DFT results

As measured, BaPtGe3 (I4mm) has a volume of 21.31 Å³/atom (293 K, diffraction).
Task: estimate the optPBE-vdW result for BaPtGe<sub>3</sub> (space group I4mm, no. 107).
Answer: V/N 22.5 Å³/atom

Q: What does vdW-DF3-opt1 give for InAl3N2As2 (space group P3m1) (at 20 GPa)?
A: The V/N is 15.1 Å³/atom.

Task: estimate the r2SCAN+SOC result for TiAg<sub>2</sub>Ga (space group P6<sub>3</sub>/mmc, no. 194).
Answer: V/N 17.2 Å³/atom

Task: estimate the r2SCAN result for Li2CdGeSe2Te2 (space group Fmm2) (remark: doubtful: two programs disagree under PBEsol).
Answer: V/N 27.7 Å³/atom

Task: estimate the MACE-MPA-0 (machine-learned potential) result for La<sub>2</sub>Ge<sub>2</sub>S<sub>3</sub>OCl<sub>2</sub> (space group Pm, no. 6).
Answer: V/N 30.5 Å³/atom

Q: What does GFN1-xTB (tight binding) give for Ge<sub>3</sub>Sn (space group P-6m2, no. 187)?
A: The V/N is 26.4 Å³/atom.

Q: What does MS-B86bl give for Mo<sub>2</sub>Cr<sub>3</sub>Fe (space group R-3m, no. 166) (8 GPa)?
A: The V/N is 12.2 Å³/atom.

Q: What does r2SCAN give for Li<sub>2</sub>Cd<sub>2</sub>BrCl<sub>5</sub> (space group P1, no. 1)?
A: The V/N is 22.4 Å³/atom.

When unstrained Sr2In2O5 (Ima2) is measured, the volume is 15.46 Å³/atom (diffraction).
Task: estimate the PBEsol result for brownmillerite Sr2In2O5 (space group Ima2) (+2.4% biaxial strain in the (100) plane).
Answer: V/N 15.8 Å³/atom

Task: estimate the r2SCAN result for KNaCd2As2 (space group P4mm).
Answer: V/N 25.9 Å³/atom

In the lab, MoGe2 (Pnma) shows a volume of 15.65 Å³/atom (diffraction).
Task: estimate the SevenNet-0 (machine-learned potential) result for beta-molybdenum digermanide (space group I4/mmm, no. 139).
Answer: V/N 15.4 Å³/atom

Task: estimate the r2SCAN-L result for Ga<sub>5</sub>As<sub>2</sub>Sb<sub>3</sub> (space group R3m, no. 160).
Answer: V/N 26.7 Å³/atom

Task: estimate the r2SCAN+SOC result for HfTa3Si2 (space group Fmm2).
Answer: V/N 16.5 Å³/atom

Q: What does r2SCAN give for dihafnium silicide (space group I4/mcm, no. 140)?
A: The V/N is 18.5 Å³/atom.

Task: estimate the PBEsol result for CrPt<sub>2</sub> (space group Immm, no. 71) (remark: not the ground state; doubtful).
Answer: V/N 13.7 Å³/atom

Q: What does HSE06 give for ordered Hg₀.₂₅Zn₀.₇₅Se₀.₂₅Te₀.₂₅S₀.₅ (space group Pmm2)?
A: The V/N is 24.2 Å³/atom.

Q: What does r2SCAN+D3(BJ) give for CaBiO<sub>2</sub>Cl (space group P2<sub>1</sub>/m, no. 11)?
A: The V/N is 19.4 Å³/atom.

Q: What does PBEsol give for CdZnGeSe<sub>4</sub> (space group I-4, no. 82) (under uniaxial strain of -1.2% in the [100] direction)?
A: The V/N is 24.7 Å³/atom.

Q: What does HSE06 give for Zr<sub>5</sub>Ru (space group Cmmm, no. 65)?
A: The V/N is 21.3 Å³/atom.

Task: estimate the PET-MAD-S 1.6 (machine-learned potential) result for MgGeN2 (space group P3m1).
Answer: V/N 12.0 Å³/atom

Task: estimate the PBEsol result for RbLiZnF<sub>6</sub> (space group P312, no. 149) (under uniaxial strain of -1.5% in the [0001] direction).
Answer: V/N 15.4 Å³/atom

Q: What does r2SCAN give for Sr<sub>2</sub>PdAl<sub>3</sub> (space group P-6m2, no. 187)?
A: The V/N is 26.8 Å³/atom.

Q: What does PET-MAD-S 1.6 (machine-learned potential) give for BeZn<sub>3</sub>Se<sub>4</sub> (space group I-42m, no. 121)?
A: The V/N is 21.2 Å³/atom.

Q: What does PET-OMAD-S (machine-learned potential) give for In<sub>2</sub>Ga<sub>5</sub>As<sub>7</sub> (space group I-4m2, no. 119)?
A: The V/N is 24.2 Å³/atom.

Task: estimate the LDA result for Zr<sub>2</sub>BS (space group P6<sub>3</sub>/mmc, no. 194).
Answer: V/N 15.7 Å³/atom

Task: estimate the LDA+U result for Mg<sub>5</sub>ZnO<sub>6</sub> (space group P-6m2, no. 187).
Answer: V/N 10.7 Å³/atom

Task: estimate the rVV10 result for argon (space group Pm-3n, no. 223) (remark: doubtful: two programs disagree under rVV10).
Answer: V/N 36.8 Å³/atom

When BaBiO2I (Cmcm) is measured, the volume is 24.69 Å³/atom (diffraction).
Task: estimate the r2SCAN result for BaBiO<sub>2</sub>I (space group Cmcm, no. 63).
Answer: V/N 25.6 Å³/atom

Q: What does PBEsol give for wurtzite aluminium phosphide (3 GPa)?
A: The V/N is 19.8 Å³/atom.

Q: What does MACE-MPA-0 (machine-learned potential) give for Pb<sub>3</sub>HfTi<sub>2</sub>O<sub>9</sub> (space group P4mm, no. 99)?
A: The V/N is 14.4 Å³/atom.

Task: estimate the SevenNet-0+D3(BJ) (machine-learned potential) result for Sr<sub>4</sub>Sb<sub>2</sub>O (space group I4mm, no. 107) (under uniaxial strain of -2% in the [001] direction).
Answer: V/N 29.4 Å³/atom

Q: What does HSE06 give for ScGeS (space group P4/nmm, no. 129)?
A: The V/N is 18.1 Å³/atom.